{"formula": "VP₄", "sg": "C2/c, No. 15", "xc": "DFT (r2SCAN)", "mean on-site force constant Φii of V [N/m]": 209, "mean on-site force constant Φii of P [N/m]": 214}
{"formula": "Ta₂PdSe₂S₄", "sg": "C2/m, No. 12", "case": "hole carriers", "xc": "HSE06 + spin-orbit coupling", "max. power factor/τ (T = 300 K) [×10¹⁰ W/(m K² s)]": 2.8, "max. power factor/τ (T = 600 K) [×10¹⁰ W/(m K² s)]": 6.1, "max. power factor/τ (T = 900 K) [×10¹⁰ W/(m K² s)]": 6.2}
{"formula": "scheelite-type HfSiO4", "sg": "I41/a", "xc": "DFT (r2SCAN)", "volume [Å3/atom]": 9.7, "experimental value": "HfSiO4 (I41/amd): volume 10.73 Å³/atom (diffraction)"}
{"formula": "SrMo₂O₄(AsO₄)₂", "sg": "P2₁/c, No. 14", "case": "electrons as charge carriers", "xc": "HSE06 + spin-orbit coupling", "thermoelectric power (TEP) at 600 K with doping of 1e+18 per cubic centimetre [μV/K]": -758, "thermoelectric power (TEP) at 600 K with doping of 1e+19 per cubic centimetre [μV/K]": -559, "thermoelectric power (TEP) at 600 K with doping of 1e+20 per cubic centimetre [μV/K]": -362, "thermoelectric power (TEP) at 600 K with doping of 1e+21 per cubic centimetre [μV/K]": -174}